{"compound": "TlCd8Rh15O32", "space_group": "R-3m", "method": "DFT-HSE06", "calculated band-gap energy [eV]": 2.22}
{"compound": "V2Si2O9", "space_group": "P-3m1", "method": "DD-r2SCANH", "calculated band-gap energy [eV]": 6.98}
{"compound": "YPaO4", "space_group": "I41/amd", "method": "DFT-HSE06", "calculated band-gap energy [eV]": 4.53}
{"compound": "NaBaRhSi", "space_group": "P4/nmm", "method": "r2SCAN+rVV10", "calculated band-gap energy [eV]": 0.00}
{"compound": "Ba4Zn2SiSb3", "space_group": "Cm", "method": "DFT-PBEsol", "calculated band-gap energy [eV]": 0.00}
{"compound": "Ti6N7", "space_group": "Cmmm", "method": "DFT-r2SCAN", "calculated band-gap energy [eV]": 0.00}
{"compound": "LiTiON", "space_group": "P-3m1", "method": "r2SCAN+rVV10", "calculated band-gap energy [eV]": 2.11}
{"compound": "dolomite-type BaTi(BO3)2", "space_group": "R-3", "method": "DFT-HSE06", "calculated band-gap energy [eV]": 4.23}
{"compound": "Li3AgCl4", "space_group": "P-43m", "method": "DD-RSH-CAM with spin-orbit coupling", "calculated band-gap energy [eV]": 7.54}
{"compound": "SiPoO4", "space_group": "I41/amd", "method": "DFT-HSE06", "calculated band-gap energy [eV]": 5.13}
{"compound": "CaTb2Mg2Ni3", "space_group": "Cm", "method": "DFT-PBEsol", "remark": "4f levels left out", "calculated band-gap energy [eV]": 0.00}
{"compound": "KClF6", "space_group": "R-3m", "method": "DFT-HSE06", "calculated band-gap energy [eV]": 4.39}
{"compound": "CaMgSi", "space_group": "I4/mmm", "method": "DFT-r2SCAN", "calculated band-gap energy [eV]": 0.00, "expt.": "CaMgSi (Pnma): band gap 0.26 eV (photoemission)"}
{"compound": "TlBiO2", "space_group": "C2/c", "method": "DFT-r2SCAN", "calculated band-gap energy [eV]": 1.76}
{"compound": "GdRuP", "space_group": "P4/nmm", "method": "DFT-r2SCAN", "calculated band-gap energy [eV]": 0.00}
{"compound": "CsAu4Sn4", "space_group": "P3m1", "method": "DFT-PBE", "calculated band-gap energy [eV]": 0.00}
{"compound": "calcite-type GaBO3", "space_group": "R-3c", "method": "an optimally tuned hybrid with spin-orbit coupling", "calculated band-gap energy [eV]": 7.52}
{"compound": "ThCuAsO", "space_group": "P4/nmm", "method": "HSE06+D3", "calculated band-gap energy [eV]": 0.00}
{"compound": "Cs6LaSc(AsO4)4", "space_group": "C2/m", "method": "PBE0", "calculated band-gap energy [eV]": 6.47}
{"compound": "olivine-type Ca2SiSe4", "method": "DFT-r2SCAN", "calculated band-gap energy [eV]": 2.88}
{"compound": "NbIO6", "space_group": "P-421m", "method": "r2SCAN+rVV10", "calculated band-gap energy [eV]": 1.98}
{"compound": "double perovskite Sr2YTaO6", "method": "GW (G0W0@r2SCAN)", "calculated band-gap energy [eV]": 6.15, "expt.": "band gap 4.7 eV (powder, diffuse reflectance)"}
{"compound": "CsZr2P3", "space_group": "P-3m1", "method": "r2SCAN+rVV10", "calculated band-gap energy [eV]": 0.00}
{"compound": "ZrNF", "space_group": "P4/nmm", "method": "HSE06+D3", "calculated band-gap energy [eV]": 0.13}